Calculated properties

When Hg2ZnS2Se (space group P3m1) is calculated with PET-OMat-S+D3(BJ) (machine-learned potential), the Hill-averaged shear modulus GH is 18.07 GPa, the polycrystalline Young's modulus (Hill) is 48.94 GPa, the C11 is 79.78 GPa, the C12 is 39.28 GPa, the C13 is 42.10 GPa and the C33 is 102.2 GPa. When Co2TiSnO6 (space group R3) is calculated with rigid-ion Morse (force field), the Hill-averaged shear modulus GH is 66.25 GPa, the polycrystalline Young's modulus (Hill) is 172.9 GPa, the maximum zone-centre vibrational frequency of the computational cell is 765.4 1/cm, the formation energy referenced to the R-3 phases of CoTiO3 and CoSnO3 is 1.436 meV per atom, the Hill-averaged Poisson ratio is 0.305 and the longitudinal sound velocity vl (polycrystalline) is 6.425 km/s. We ran PET-OMat-S (machine-learned potential) on InGa2Sb3 (space group I-4m2) and found that its Hill-averaged shear modulus GH is 22.63 GPa, its polycrystalline Young's modulus (Hill) is 57.15 GPa, its C11 is 73.35 GPa, its C12 is 15.74 GPa, its C13 is 30.67 GPa and its C33 is 60.53 GPa. We ran MACE-MPA-0 (machine-learned potential) on ordered LiTa0.75Nb0.25O3 (space group R3) and found that its Hill-averaged shear modulus GH is 76.14 GPa, its polycrystalline Young's modulus (Hill) is 186.4 GPa, its maximum zone-centre vibrational frequency of the computational cell is 888.3 1/cm, its formation energy referenced to the R3c phases of LiTaO3 and LiNbO3 is -3.598 meV per atom, its Hill-averaged Poisson ratio is 0.224 and its longitudinal sound velocity vl (polycrystalline) is 5.734 km/s. We ran MACE-MPA-0 (machine-learned potential) on ordered Cd0.8Zn0.2Te (space group Imm2) and found that its Hill-averaged shear modulus GH is 13.19 GPa, its polycrystalline Young's modulus (Hill) is 35.22 GPa, its Hill-averaged Poisson ratio is 0.335, its longitudinal sound velocity vl (polycrystalline) is 3.128 km/s, its transverse acoustic velocity vT in polycrystalline form is 1.559 km/s and its Debye characteristic temperature from elastic data is 158.8 K. When TaMoN2 (space group P-6) is calculated with PET-OMat-S (machine-learned potential), the Hill-averaged shear modulus GH is 126.8 GPa, the polycrystalline Young's modulus (Hill) is 334.3 GPa, the C11 is 448.2 GPa, the C12 is 261.5 GPa, the C13 is 189.9 GPa and the C33 is 583.0 GPa. Experiment gives GaN (P63mc) a shear modulus of 120 GPa (isotropic average), a Young's modulus of 320 GPa, a C11 of 390 GPa (wurtzite, single crystal, bulk), a C12 of 145 GPa (298 K), a C13 of 106 GPa (wurtzite) and a C33 of 398 GPa (single crystal, 300 K). We ran MACE-MPA-0 (machine-learned potential) on wurtzite GaN and found that its Hill-averaged shear modulus GH is 102.0 GPa, its polycrystalline Young's modulus (Hill) is 251.1 GPa, its C11 is 309.8 GPa, its C12 is 103.0 GPa, its C13 is 56.24 GPa and its C33 is 346.5 GPa. We ran WC on L12 PdPt3 and found that its Hill-averaged shear modulus GH is 64.02 GPa, its polycrystalline Young's modulus (Hill) is 177.7 GPa, its maximum zone-centre vibrational frequency of the computational cell is 203.6 1/cm, its Hill-averaged Poisson ratio is 0.388, its longitudinal sound velocity vl (polycrystalline) is 4.271 km/s and its transverse acoustic velocity vT in polycrystalline form is 1.828 km/s. When CdZn5S4TeSe (space group Cm) is calculated with MACE-MPA-0+D3(BJ) (machine-learned potential), the Hill-averaged shear modulus GH is 24.50 GPa, the polycrystalline Young's modulus (Hill) is 65.41 GPa, the maximum zone-centre vibrational frequency of the computational cell is 315.6 1/cm and the formation energy referenced to the Cm phases of CdZn5S4Te2 and CdZn5S4Se2 is -0.212 meV per atom. We ran DFT (PBE) on ZnSiO3 (space group Imm2) and found that its Hill-averaged shear modulus GH is 90.06 GPa, its polycrystalline Young's modulus (Hill) is 234.0 GPa and its Hill-averaged Poisson ratio is 0.299. We ran PET-OMat-S (machine-learned potential) on Rb4MoS4 (space group P-43m) and found that its Hill-averaged shear modulus GH is 7.25 GPa, its polycrystalline Young's modulus (Hill) is 18.31 GPa, its C11 is 24.20 GPa, its C12 is 7.26 GPa, its C44 is 6.53 GPa and its Hill-averaged Poisson ratio is 0.264. We ran DFT (PBE) on ordered Ta0.75Nb0.25NO (space group Cm) and found that its Hill-averaged shear modulus GH is 71.38 GPa, its polycrystalline Young's modulus (Hill) is 192.9 GPa and its Hill-averaged Poisson ratio is 0.351. We ran EAM (force field) on TaWMo2 (space group Cmm2) and found that its Hill-averaged shear modulus GH is 113.7 GPa and its polycrystalline Young's modulus (Hill) is 297.4 GPa. We ran GFN1-xTB (tight binding) on Ga5AlP5As (space group Pm) and found that its Hill-averaged shear modulus GH is 36.42 GPa and its polycrystalline Young's modulus (Hill) is 92.60 GPa. When Sr5Ta2Nb2O15 (space group P-3m1) is calculated with SevenNet-l3i5+D3(BJ) (machine-learned potential), the Hill-averaged shear modulus GH is 47.72 GPa, the polycrystalline Young's modulus (Hill) is 127.0 GPa, the C11 is 229.9 GPa, the C12 is 86.61 GPa, the C13 is 77.62 GPa and the C33 is 188.3 GPa. When ordered Y3Sc0.5Ga0.5N4 (space group C2/m) is calculated with DFT (PBEsol), the Hill-averaged shear modulus GH is 104.6 GPa, the polycrystalline Young's modulus (Hill) is 261.5 GPa and the Hill-averaged Poisson ratio is 0.250. We ran MACE-MPA-0 (machine-learned potential) on In6SbAs5 (space group P31m) and found that its Hill-averaged shear modulus GH is 20.47 GPa, its polycrystalline Young's modulus (Hill) is 53.91 GPa, its maximum zone-centre vibrational frequency of the computational cell is 211.5 1/cm and its formation energy referenced to the P63mc phases of InSb and InAs is 6.407 meV per atom. We ran MACE-MPA-0 (machine-learned potential) on Sr6SnPbO2 (space group Fm-3m) and found that its Hill-averaged shear modulus GH is 34.78 GPa, its polycrystalline Young's modulus (Hill) is 83.29 GPa, its maximum zone-centre vibrational frequency of the computational cell is 283.8 1/cm, its formation energy referenced to the Pm-3m phases of Sr3PbO and Sr3SnO is 1.618 meV per atom, its Hill-averaged Poisson ratio is 0.197 and its longitudinal sound velocity vl (polycrystalline) is 4.175 km/s. We ran MACE-MPA-0 (machine-learned potential) on Mn3Pd3SiGe2 (space group P-62m) and found that its Hill-averaged shear modulus GH is 52.76 GPa, its polycrystalline Young's modulus (Hill) is 138.7 GPa, its C11 is 227.3 GPa, its C12 is 99.51 GPa, its C13 is 103.6 GPa and its C33 is 120.6 GPa. When Li5Al4 (space group P-3m1) is calculated with SevenNet-0 (machine-learned potential), the Hill-averaged shear modulus GH is 16.05 GPa, the polycrystalline Young's modulus (Hill) is 42.31 GPa, the C11 is 79.90 GPa, the C12 is 28.51 GPa, the C13 is 14.09 GPa and the C33 is 77.16 GPa. When Mg2CdZn3O6 (space group R3) is calculated with SevenNet-0 (machine-learned potential), the Hill-averaged shear modulus GH is 37.66 GPa, the polycrystalline Young's modulus (Hill) is 102.2 GPa, the maximum zone-centre vibrational frequency of the computational cell is 556.4 1/cm, the formation energy referenced to the P3m1 phases of MgZnO2 and CdZnO2 is -3.345 meV per atom, the Hill-averaged Poisson ratio is 0.356 and the longitudinal sound velocity vl (polycrystalline) is 5.918 km/s. We ran MACE-MPA-0 (machine-learned potential) on Nb6CdIn (space group Pm-3) and found that its Hill-averaged shear modulus GH is 54.30 GPa, its polycrystalline Young's modulus (Hill) is 141.0 GPa, its maximum zone-centre vibrational frequency of the computational cell is 135.5 1/cm, its Hill-averaged Poisson ratio is 0.299, its longitudinal sound velocity vl (polycrystalline) is 4.668 km/s and its transverse acoustic velocity vT in polycrystalline form is 2.500 km/s. We ran MACE-MPA-0+D3(BJ) (machine-learned potential) on La2ScAlO6 (space group R-3) and found that its Hill-averaged shear modulus GH is 79.37 GPa, its polycrystalline Young's modulus (Hill) is 207.9 GPa, its maximum zone-centre vibrational frequency of the computational cell is 701.7 1/cm, its Hill-averaged Poisson ratio is 0.309, its longitudinal sound velocity vl (polycrystalline) is 6.829 km/s and its transverse acoustic velocity vT in polycrystalline form is 3.587 km/s. When ordered GeSe0.5S1.5 (space group P1) is calculated with MACE-MPA-0 (machine-learned potential) (remark: doubtful: it relaxed to a cell whose proportions differ from the given one's by over 8%), the Hill-averaged shear modulus GH is 6.40 GPa, the polycrystalline Young's modulus (Hill) is 16.07 GPa, the maximum zone-centre vibrational frequency of the computational cell is 384.0 1/cm and the formation energy referenced to the Fdd2 phases of GeSe2 and GeS2 is 0.713 meV per atom. When Si4Ge2CSn (space group Cm) is calculated with MACE-MPA-0 (machine-learned potential), the Hill-averaged shear modulus GH is 34.46 GPa, the polycrystalline Young's modulus (Hill) is 89.63 GPa, the maximum zone-centre vibrational frequency of the computational cell is 511.6 1/cm and the formation energy referenced to the P3m1 phases of Si4Ge3Sn and Si4C3Sn is 89.70 meV per atom. We ran MACE-MPA-0 (machine-learned potential) on Ta6CN5 (space group Amm2) and found that its Hill-averaged shear modulus GH is 93.47 GPa and its polycrystalline Young's modulus (Hill) is 253.9 GPa. We ran PET-OMat-S (machine-learned potential) on In2Ga3AlSb5As (space group Cm) and found that its Hill-averaged shear modulus GH is 24.38 GPa, its polycrystalline Young's modulus (Hill) is 61.47 GPa, its maximum zone-centre vibrational frequency of the computational cell is 304.6 1/cm and its formation energy referenced to the Cm phases of In2Ga3AlAs6 and In2Ga3AlSb6 is 12.88 meV per atom. When AgAu3Cd4Sb4 (space group P-43m) is calculated with PET-OMAD-S (machine-learned potential), the Hill-averaged shear modulus GH is 12.28 GPa, the polycrystalline Young's modulus (Hill) is 34.95 GPa, the maximum zone-centre vibrational frequency of the computational cell is 147.4 1/cm, the Hill-averaged Poisson ratio is 0.423, the longitudinal sound velocity vl (polycrystalline) is 3.093 km/s and the transverse acoustic velocity vT in polycrystalline form is 1.128 km/s. We ran WC on ordered ZnSe0.5Te0.5 (space group P3m1) and found that its Hill-averaged shear modulus GH is 23.06 GPa, its polycrystalline Young's modulus (Hill) is 61.72 GPa, its C11 is 95.98 GPa, its C12 is 50.32 GPa, its C13 is 41.50 GPa and its C33 is 113.0 GPa. We ran MACE-MPA-0 (machine-learned potential) on Sn2BiSb3Te8 (space group Pm) and found that its Hill-averaged shear modulus GH is 9.02 GPa, its polycrystalline Young's modulus (Hill) is 24.85 GPa, its maximum zone-centre vibrational frequency of the computational cell is 140.0 1/cm, its Hill-averaged Poisson ratio is 0.378, its longitudinal sound velocity vl (polycrystalline) is 2.627 km/s and its transverse acoustic velocity vT in polycrystalline form is 1.162 km/s. When ordered In0.8Ga0.2Sb0.6As0.4 (space group Cm) is calculated with MACE-MPA-0+D3(BJ) (machine-learned potential), the Hill-averaged shear modulus GH is 18.97 GPa, the polycrystalline Young's modulus (Hill) is 50.37 GPa, the maximum zone-centre vibrational frequency of the computational cell is 235.5 1/cm, the formation energy referenced to the Imm2 phases of In4GaSb5 and In4GaAs5 is 8.957 meV per atom, the Hill-averaged Poisson ratio is 0.327 and the empirically predicted hardness HV is 2.865 GPa. We ran PET-MAD-S 1.6 (machine-learned potential) on Li3Cd3Ag6Sn4 (space group Cm) and found that its Hill-averaged shear modulus GH is 19.88 GPa, its polycrystalline Young's modulus (Hill) is 53.39 GPa and its maximum zone-centre vibrational frequency of the computational cell is 312.3 1/cm.